Computed values

Q: What does GGA-PBEsol give for HfZrCN [P4/mmm] (at 3 GPa)?
A: The density of states within about 0.2 eV of the Fermi level is 0.232 states/eV per atom and the mean Fermi velocity is 8.563 10⁵ m/s.

Task: estimate the DFT-LDA result for indium monobismuthide (InBi) [Fm-3m].
Answer: volume 29.3 Å³/atom
When InBi (P4/nmm) is measured, the volume is 29.88 Å³/atom (diffraction).

Q: What does GGA-PBE give for Mn2CoAgSb2 [R3m]?
A: The volume is 19.1 Å³/atom.

Task: estimate the GGA-PBEsol result for ditantalum pentoxide (Ta2O5) [Pmm2] (-3.6% uniaxial strain along [010]).
Answer: mean electron effective mass 0.61 m_e

Task: estimate the GGA-PBEsol result for trilithium nitride (Li3N) [P6/mmm].
Answer: lowest optical phonon at the zone centre (negative if imaginary) -96.71 cm⁻¹

Q: What does GGA-PBEsol give for Sr2TiSnO6 [Pmm2] (remark: doubtful)?
A: The hole mass (harmonic mean over directions) is 1.105 m_e.

Task: estimate the vdW-DF result for WC-type tantalum(III) nitride.
Answer: density of states within about 0.2 eV of the Fermi level 0.034 states/eV per atom

Q: What does PET-MAD-S 1.6 (machine-learned potential) give for CdZnTe2 [P3m1] (-0.5% biaxial strain in the (0001) plane)?
A: The lowest optical phonon at the zone centre (negative if imaginary) is 34.43 cm⁻¹.

Q: What does GGA-PBEsol give for Hf2ZrGeO8 [Pmm2]?
A: The density is 8.346 g/cm³, the mean distance to the nearest neighbour is 2.010 Å, the lattice constant a is 3.500 Å, the lattice constant b is 3.523 Å, the lattice constant c is 10.47 Å and the mean distance from the Ge site to its 4 nearest neighbours is 1.968 Å.

Q: What does GGA-PBE give for W2IrAg [Pmm2]?
A: The density of states within about 0.2 eV of the Fermi level is 0.674 states/eV per atom and the mean Fermi velocity is 3.847 10⁵ m/s.

Task: estimate the rSCAN result for beta-MoSi2 [P6222].
Answer: computed smallest direct gap 0.668 eV

Q: What does PBE+U give for Ni2Mn3O8 [Cmce]?
A: The largest spin moment on one atom is 3.090 μB.

Task: estimate the SevenNet-l3i5 (machine-learned potential) result for Au3VSe3S [R3m].
Answer: formation energy -0.29 eV/atom

Task: estimate the GGA-PBEsol result for Fe3CoMnNi [P4mm] (remark: doubtful).
Answer: net magnetic moment 1.01 μB/atom

Task: estimate the PW91 result for GaGeSbSe4 [I-4m2] (at 3 GPa).
Answer: density of states within about 0.2 eV of the Fermi level 0.277 states/eV per atom

Task: estimate the PET-MAD-S 1.6 (machine-learned potential) result for Al3Ga4As7 [R3m].
Answer: formation energy -0.52 eV/atom

Task: estimate the GGA-PBE result for SrZrGaSb [Amm2] (+2% uniaxial strain along [100]) (remark: doubtful).
Answer: mean transverse strain -2.872 %

Task: estimate the CHGNet 0.3.0 (machine-learned potential) result for Ca2AuAs [Fm-3m] (+3% biaxial strain in the (110) plane).
Answer: energy relative to the unstrained cell 5.454 meV/atom and mean in-plane stress, positive in tension 1.131 GPa

Q: What does HSE03 give for MgSiV2O8 [Amm2]?
A: The computed band gap is 2.04 eV.

Task: estimate the PET-OMat-S (machine-learned potential) result for Mg3Ag2S4 [P-43m].
Answer: lowest optical phonon at the zone centre (negative if imaginary) 55.75 cm⁻¹

Q: What does r²SCAN give for Hf2TiC2O [I4/mmm]?
A: The computed band gap is 0.00 eV.

Q: What does GGA-PBEsol give for cubic perovskite caesium magnesium fluoride (+2.4% biaxial strain in the (001) plane)?
A: The volume is 14.9 Å³/atom.

Task: estimate the MACE-MPA-0 (machine-learned potential) result for Ca2MgPbGe2 [P-4m2].
Answer: shear modulus (Hill average) 6.83 GPa, Young's modulus (Hill average) 19.26 GPa, elastic constant C11 44.14 GPa, elastic constant C12 39.37 GPa, elastic constant C13 19.97 GPa and elastic constant C33 74.87 GPa

Q: What does GGA-PBEsol give for CoNi3Al4 [P4/mmm] (-0.75% biaxial strain in the (001) plane)?
A: The volume is 11.6 Å³/atom.